According to r²SCAN, CrB-type ScGa has an average volume per atom of 19.9 Å³/atom. Experiment gives it a volume of 19.98 Å³/atom (diffraction).
At the WC level, the (100) surface of CdZn4Te5 (space group I-4) (19.4 Å film) (remark: doubtful: it includes the strain energy of another functional's geometry) shows a surface energy σ of 0.66 J/m².
At the DFT-LDA level, the (0001) surface plane of CdO (cadmium monoxide) (space group P6_3/mmc) (7.1 Å thick film) shows an ionization potential (IP) of 5.63 eV.
At the SCAN+rVV10 level, Cs2Rb2K4PdPt3Te8 (space group P1) (remark: doubtful) shows an effective mass of electrons of 0.51 mₑ.
At the LAK level, a Ni dopant on a Cu site in NbCo2Cu (space group Fm-3m) (1-in-8 replacement) (remark: doubtful: it includes the strain energy of another functional's geometry) shows a substitutional energy of 0.36 eV.
According to r²SCAN, Au4Ag2Cd3 (space group C2/m) has a formation enthalpy of -0.16 eV atom⁻¹.
At the r²SCAN+SOC level, a Nb dopant on a Mo site in ScHfMo4 (space group F-43m) (1-in-16 replacement) shows a density of states N(E) averaged over approximately E_F ± 0.4 eV of 0.846 states/eV per atom.
At the r²SCAN level, Sr2Ir2InSi (space group P4mm) shows a density of states N(E) averaged over approximately E_F ± 0.4 eV of 0.439 states/eV per atom.